Simulation summary

| Compound | Space group | Case | Functional | V/N [Å^3/atom] | experiment |
|---|---|---|---|---|---|
| As1 O6 Pb2 Ta1 | Amm2, #38 | +1% uniaxial strain along [001] | PBEsol | 15 | - |
| Hf1 O4 Zr1 | P-4m2, #115 | +2.4% uniaxial strain along [110] | PBE | 12 | - |
| Ga1 Mg1 Ru1 Zr1 | F-43m, #216 | - | PBEsol | 17 | - |
| Ni | Fm-3m, #225 | no spin | RPBE | 11 | Ni (Fm-3m): volume 10.94 Å³/atom (diffraction) |